compound & space group & system & experiment & method & remark & result \\
\hline
HgAlS$_2$ & Pbam & - & - & r2SCAN+rVV10 & without LO-TO splitting & highest optical phonon frequency at Γ 533 cm⁻¹ \\
Pd$_2$In$_3$ & P$\bar{3}$m1 & - & formation enthalpy -285 kJ/mol (300 K, high-temperature direct drop calorimetry) & r2SCAN & - & formation energy -0.56 eV per atom \\
KNa(IO$_3$)$_2$ & P2$_1$/c & - & - & r2SCAN & - & volume per atom 17.0 A^3/atom \\
Li5AsO5 & C2/m & - & - & r2SCAN & - & computed minimum direct band gap 3.82 eV \\
NaSnTeI & Pmm2 & - & - & r2SCAN+rVV10 & - & crystal density 5.04 g/cm³; cohesive energy 2.99 eV per atom \\
SnB$_2$O$_3$F$_2$ & P31m & - & band gap 5.1 eV (powder, UV-vis reflectance) & DD-RSH-CAM with spin-orbit coupling & - & computed band gap 7.14 eV \\
ZnB2Se4 & I-4 & - & - & HSE06 & - & computed band gap 3.19 eV \\
LiMgNb$_3$O$_9$ & Cc & - & - & r2SCAN & - & net magnetic moment μ 0.00 μ_B/atom \\
KGaGe & P-6m2 & temperature: 300, grain: 50 & - & Boltzmann equation in PET-MAD, on a structure that the potential relaxed and DFT didn't & - & coherence fraction κ$_C$/κ$_L$ at room temperature (MLIP, BTE) 1 %; four-phonon scattering fraction for heat-carrying phonons at room temperature (BTE, MLIP) 19 %; MFP below which phonons contribute 50% of κ$_{lat}$ at room temperature (ML potential, BTE) 21.1 nm; mean LTC in 50 nm grains at room temperature from Boltzmann transport calculations using a machine-learned force field 3.14 W/m·K \\
Rb$_2$LiVO$_4$ & Cmc2$_1$ & wavelength: 1064 & - & crystal optics for second-harmonic generation (r2SCAN's bands, shifted to HSE06's gap) & - & Δn at 1064 nm 0.023; shortest phase-matching SHG output wavelength 553 nm \\
PdBi & P6$_3$/mmc & - & - & r2SCAN & - & solar absorptance α$_s$ (flat surface) 26 %; plasmonic figure of merit −ε′/ε″ at 633 nm 0.99; R at 633 nm 73 %; T$_{vis}$ (daylight, 10 nm thick film) 29 % \\
SrCuP & P6$_3$/mmc & - & - & r2SCAN+rVV10 & - & crystal density 4.93 g/cm³; formation energy ΔE$_{cp}$ relative to the most competing phases -125 meV atom⁻¹; cohesive energy 4.17 eV per atom \\
LaCoGe3 & I4mm & - & - & anisotropic Eliashberg theory in PBEsol & - & superconducting transition temperature from anisotropic Eliashberg theory 0.0 K \\
HoMgSn & I4/mmm & - & - & r2SCAN & - & formation energy -0.65 eV per atom \\
LuPdIn & P$\bar{6}$2m & - & - & r2SCAN & - & mean absorption cross section per unit volume of a small sphere in water at wavelengths from 700 to 1350 nm 5.7 μm² per μm³; mean absorption cross section per unit volume of a small sphere in water at wavelengths from 400 to 700 nm 18.6 μm² per μm³ \\
Cu$_2$BeSiSe$_4$ & I$\bar{4}$ & - & - & r2SCAN & - & crystal density 5.07 g/cm³; formation energy ΔE$_{cp}$ relative to the most competing phases 3 meV atom⁻¹; cohesive energy 3.81 eV per atom \\
Na3SbBr6 & R-3 & - & - & r2SCAN+rVV10 & - & formation energy -1.31 eV per atom \\
SrSnS$_2$ & Pm & - & - & HSE06 & - & computed minimum direct band gap 0.97 eV \\
SrZnSiSe4 & Ama2 & - & - & r2SCAN & - & net magnetic moment μ 0.00 μ_B/atom \\
NaBiTe$_2$ & R$\bar{3}$m & temperature: 600, carriers: holes, doping: 19 & - & derived from strained cells' stresses (r2SCAN+rVV10) & - & v$_L$ 3.1 km s⁻¹ \\
KNbS$_2$ & P6$_3$/mmc & - & - & HSE06 with spin-orbit coupling & - & HSE06 direct–fundamental gap difference including SOC 0.22 eV; SOC-induced band gap narrowing (HSE06) 0.00 eV \\
RbAgHgS$_2$ & Cmme & - & - & r2SCAN+rVV10 & - & net magnetic moment μ 0.00 μ_B/atom \\
KBr$_2$ & C2/m & - & - & r2SCAN+rVV10 & - & crystal density 3.06 g/cm³; formation energy ΔE$_{cp}$ relative to the most competing phases 51 meV atom⁻¹; cohesive energy 2.60 eV per atom \\
BaSrTa$_2$O$_7$ & Immm & - & - & G0W0 with spin-orbit coupling & - & computed band gap 4.20 eV \\